Crystal; Space group; Theory; Result; expt.
zircon-type LuVO4; I41/amd; HSE06; "optical permittivity ε_opt 3.83; frequency of the lowest Γ-point optical mode 105 cm⁻¹; max. Gamma-point phonon frequency (incl. LO/TO splitting) 995 cm⁻¹"; -
defect chalcopyrite mercury thiogallate; -; r2SCAN; "optical permittivity ε_opt 6.06; frequency of the lowest Γ-point optical mode 54 cm⁻¹; max. Gamma-point phonon frequency (incl. LO/TO splitting) 387 cm⁻¹; mean polar phonon frequency 90 cm⁻¹"; -
Ca2HoTaO6; P21/c; r²SCANh; "optical permittivity ε_opt 3.90; frequency of the lowest Γ-point optical mode 77 cm⁻¹; max. Gamma-point phonon frequency (incl. LO/TO splitting) 807 cm⁻¹"; -
Ni5ZrO4(BO3)2; Pmc21; HSE06, on the structure from r²SCAN+U; optical permittivity ε_opt 4.05; -
TlTaO4; P2/c; r²SCANh; "optical permittivity ε_opt 5.04; frequency of the lowest Γ-point optical mode 85 cm⁻¹; max. Gamma-point phonon frequency (incl. LO/TO splitting) 804 cm⁻¹"; -
ilmenite-type magnesium metasilicate; -; r2SCAN; "optical permittivity ε_opt 3.00; frequency of the lowest Γ-point optical mode 292 cm⁻¹; max. Gamma-point phonon frequency (incl. LO/TO splitting) 950 cm⁻¹; frequency of the softest polar mode 336 cm⁻¹; static birefringence 0.02"; MgSiO3 (Pbca): electronic permittivity = 2.66 (along c, 60 K, polarised infrared reflectance)
hexagonal GaLuO3; P63cm; r2SCAN; optical permittivity ε_opt 3.96; -
monoclinic Li11Sb5Zr; Cm; r2SCAN; optical permittivity ε_opt 9.37; -
hexagonal Li2O2; P63/mmc; r2SCAN; "optical permittivity ε_opt 2.88; frequency of the lowest Γ-point optical mode 136 cm⁻¹; max. Gamma-point phonon frequency (incl. LO/TO splitting) 835 cm⁻¹"; -
tetragonal PZT 50/50 (Pb2ZrTiO6); P4mm; PBE0; "optical permittivity ε_opt 5.31; frequency of the lowest Γ-point optical mode 46 cm⁻¹; max. Gamma-point phonon frequency (incl. LO/TO splitting) 846 cm⁻¹"; PbZr0.5Ti0.5O3 (perovskite, P4mm): electronic permittivity = 5.64 (film, spectroscopic ellipsometry)
tetragonal Ga2S2Te; I41md; r2SCAN; optical permittivity ε_opt 6.01; -
trigonal LaO6SbZr; P312; r²SCANh; "optical permittivity ε_opt 3.71; frequency of the lowest Γ-point optical mode 99 cm⁻¹; max. Gamma-point phonon frequency (incl. LO/TO splitting) 706 cm⁻¹"; -
mullite-type Bi2Ga4O9; -; HSE06; "optical permittivity ε_opt 4.02; frequency of the lowest Γ-point optical mode -26 cm⁻¹; max. Gamma-point phonon frequency (incl. LO/TO splitting) 889 cm⁻¹"; -
monoclinic Al4GeO8; C2/m; HSE06; "optical permittivity ε_opt 2.97; frequency of the lowest Γ-point optical mode 174 cm⁻¹; max. Gamma-point phonon frequency (incl. LO/TO splitting) 952 cm⁻¹"; -
lithium fluoride (LiF); -; r²SCAN0; "optical permittivity ε_opt 1.94; frequency of the lowest Γ-point optical mode 327 cm⁻¹; max. Gamma-point phonon frequency (incl. LO/TO splitting) 677 cm⁻¹"; electronic permittivity = 1.92
orthorhombic InSe3Y; Pnma; r2SCAN; optical permittivity ε_opt 9.91; -
Pb2TmSbO6; C2/c; r²SCANh; "optical permittivity ε_opt 4.92; frequency of the lowest Γ-point optical mode 47 cm⁻¹; max. Gamma-point phonon frequency (incl. LO/TO splitting) 762 cm⁻¹"; -
rhombohedral CsErSe2; R-3m; HSEsol; "optical permittivity ε_opt 5.09; frequency of the lowest Γ-point optical mode 56 cm⁻¹; max. Gamma-point phonon frequency (incl. LO/TO splitting) 202 cm⁻¹"; -
orthorhombic GaO3Sc; Pna21; r2SCAN; optical permittivity ε_opt 4.00; -
rhombohedral tricalcium aluminate (Ca3Al2O6); R3; PBE0; "optical permittivity ε_opt 2.84; frequency of the lowest Γ-point optical mode 64 cm⁻¹; max. Gamma-point phonon frequency (incl. LO/TO splitting) 973 cm⁻¹"; -
monoclinic HfO12Si4Sn; C2/c; r2SCAN; "optical permittivity ε_opt 2.86; frequency of the lowest Γ-point optical mode 97 cm⁻¹; max. Gamma-point phonon frequency (incl. LO/TO splitting) 1218 cm⁻¹"; -
tetragonal zirconium silicate (ZrSiO4); I41/amd; r2SCAN; "optical permittivity ε_opt 3.88; frequency of the lowest Γ-point optical mode 138 cm⁻¹; max. Gamma-point phonon frequency (incl. LO/TO splitting) 1099 cm⁻¹; mean polar phonon frequency 313 cm⁻¹"; electronic permittivity = 3.84 (zircon, above 10^12 Hz)
monoclinic Ag2F6GaNa; P21/c; r2SCAN; "optical permittivity ε_opt 2.53; frequency of the lowest Γ-point optical mode 47 cm⁻¹; max. Gamma-point phonon frequency (incl. LO/TO splitting) 535 cm⁻¹"; -
triclinic BaO12Se4Y2; P-1; r²SCANh; "optical permittivity ε_opt 2.95; frequency of the lowest Γ-point optical mode 29 cm⁻¹; max. Gamma-point phonon frequency (incl. LO/TO splitting) 903 cm⁻¹"; -